{"formula": "Cu2ZnSnS4", "sg": "P-42m", "xc": "r²SCAN shifted to the HSE06 gap", "n∞": 2.82, "high-frequency dielectric constant": 7.96, "RI at 589 nm": 2.98, "Δn (long-wavelength limit)": 0.128, "refractive-index anisotropy at 589 nm": 0.312, "photon energy hν at the 1 per micron onset of direct absorption [eV]": 1.07, "observed": "Cu2ZnSnS4 (I-4): refractive index 2.715 (at 400 nm, 300 K, spectroscopic ellipsometry); Cu2ZnSnS4 (I-4): electronic permittivity 7 (room-temperature ellipsometry)"}
{"formula": "NaTlMnBr₆", "sg": "P312", "xc": "r²SCAN+U+rVV10 shifted to the HSE06 gap", "n∞": 2.31, "high-frequency dielectric constant": 5.32, "RI at 589 nm": 2.47, "Δn (long-wavelength limit)": 0.005, "refractive-index anisotropy at 589 nm": 0.288, "photon energy hν at the 1 per micron onset of direct absorption [eV]": 1.51}
{"formula": "BaPtTeO₆", "sg": "P312", "xc": "r²SCAN shifted to the HSE06 gap", "n∞": 1.99, "high-frequency dielectric constant": 3.97, "RI at 589 nm": 2.04, "Δn (long-wavelength limit)": 0.136, "refractive-index anisotropy at 589 nm": 0.157, "reciprocal dispersive power": 26}
{"formula": "Li₃Tl₃PtO₈", "sg": "R-3m", "xc": "r²SCAN shifted to the HSE06 gap", "n∞": 2.33, "high-frequency dielectric constant": 5.41, "RI at 589 nm": 2.53, "Δn (long-wavelength limit)": 0.268, "refractive-index anisotropy at 589 nm": 0.371, "photon energy hν at the 1 per micron onset of direct absorption [eV]": 2.23}
{"formula": "C₉H₁₃Cl₃N₂O", "sg": "P-1", "xc": "r²SCAN+rVV10 shifted to the HSE06 gap", "n∞": 1.69, "high-frequency dielectric constant": 2.86, "RI at 589 nm": 1.73, "Δn (long-wavelength limit)": 0.328, "refractive-index anisotropy at 589 nm": 0.375, "reciprocal dispersive power": 24}
{"formula": "Rb4La3CeSe8", "sg": "R-3m", "xc": "r²SCAN+rVV10 shifted to the HSE06 gap", "n∞": 2.06, "high-frequency dielectric constant": 4.24, "RI at 589 nm": 2.13, "Δn (long-wavelength limit)": 0.093, "refractive-index anisotropy at 589 nm": 0.108, "reciprocal dispersive power": 22}
{"formula": "Ca11GaSb9", "sg": "Iba2", "xc": "r²SCAN+rVV10 shifted to the HSE06 gap", "n∞": 3.47, "high-frequency dielectric constant": 12.1, "RI at 589 nm": 4.66, "Δn (long-wavelength limit)": 0.219, "refractive-index anisotropy at 589 nm": 0.928, "photon energy hν at the 1 per micron onset of direct absorption [eV]": 1.56}
{"formula": "Sr₄PI₅", "sg": "C2/m", "xc": "r²SCAN+rVV10 shifted to the HSE06 gap", "n∞": 2.04, "high-frequency dielectric constant": 4.14, "RI at 589 nm": 2.14, "Δn (long-wavelength limit)": 0.014, "refractive-index anisotropy at 589 nm": 0.033, "reciprocal dispersive power": 11}